crystal & symmetry & case & theory & remark & bulk modulus [GPa] & experiment \\
\hline
Mn3Si & Pm-3m & - & PET-OMat-S (machine-learned potential) & - & 106 & - \\
orthorhombic NiCo$_3$Hf$_2$Si$_4$ & C222, No. 21 & - & DFT (PBEsol) & - & 201 & - \\
rhombohedral Pd$_8$PtMg$_3$ & R$\bar{3}$m, No. 166 & - & DFT (r2SCAN) & - & 140 & - \\
SrCaBi4O8 & Cm & - & MACE-MPA-0+D3(BJ) (machine-learned potential) & - & 33 & - \\
tetragonal SnAg$_2$MgSe$_4$ & I$\bar{4}$2m, No. 121 & - & PET-OMat-S (machine-learned potential) & - & 44 & - \\
GaAlS2 & P-6m2 & - & rev-vdW-DF2 & - & 35 & - \\
cubic NbHfF$_6$ & Fm$\bar{3}$m, No. 225 & - & WC & doubtful: a missing or small moment may come from starting with too little spin, or none & 102 & - \\
NbMoSi & Pnma & - & PET-OMat-S (machine-learned potential) & - & 206 & - \\
trigonal Pt$_2$CoTi$_2$Si$_4$ & P$\bar{3}$m1, No. 164 & - & hybrid DFT (HSE06) & - & 175 & - \\
hexagonal LiZnAs (lithium zinc arsenide) & P6$_3$mc, No. 186 & - & DFT (PBEsol) & - & 63 & - \\
tetragonal ordered LiMg$_{0.5}$Cd$_{0.5}$Sb & P$\bar{4}$m2, No. 115 & - & DFT (LDA) & - & 45 & - \\
monoclinic CdCuTlS$_2$ & P2/c, No. 13 & - & PET-MAD-S 1.6 (machine-learned potential) & - & 26 & - \\
monoclinic BaSbAs & P2$_1$/m, No. 11 & - & MACE-MPA-0 (machine-learned potential) & - & 33 & - \\
trigonal BeNa$_2$GeP$_2$ & P3m1, No. 156 & - & PET-OMAD-S (machine-learned potential) & - & 44 & - \\
tetragonal SnTa$_2$ & I4/mmm, No. 139 & - & DFT (r2SCAN) & - & 177 & - \\
cubic YCd & Pm$\bar{3}$m, No. 221 & cell parameters taken from ZnY & PET-MAD-S 1.6 (machine-learned potential) & - & 89 & - \\
orthorhombic Ni$_2$Pt$_3$Fe & Cmmm, No. 65 & - & EAM (force field) & - & 212 & - \\
monoclinic CuAg$_2$FrTe$_2$ & C2/m, No. 12 & cell parameters taken from FrAg$_2$CuSe$_2$ & DFT (r2SCAN) & - & 22 & - \\
orthorhombic Al$_3$Zr$_2$ & Cmcm, No. 63 & - & DFT (PBEsol) & - & 113 & - \\
orthorhombic CdSr$_2$F$_6$ & Cmce, No. 64 & - & SevenNet-0 (machine-learned potential) & - & 56 & - \\
monoclinic Cu$_8$Ag & C2/m, No. 12 & - & PET-OMat-S (machine-learned potential) & - & 133 & - \\
orthorhombic ordered Hf$_{0.5}$Ti$_{0.5}$O$_2$ & Cmmm, No. 65 & - & DFT (PBEsol) & - & 230 & Hf0.5Ti0.5O2 (columbite-type (alpha-PbO2), disordered cations, Pbcn): bulk modulus = 147 GPa (ceramic, 300 K, high-pressure x-ray diffraction) \\
Pb6SiO8 & F-43m & - & SevenNet-0 (machine-learned potential) & - & 24 & - \\
trigonal In$_2$AgNi$_2$ & P3m1, No. 156 & - & DFT (r2SCAN) & - & 112 & - \\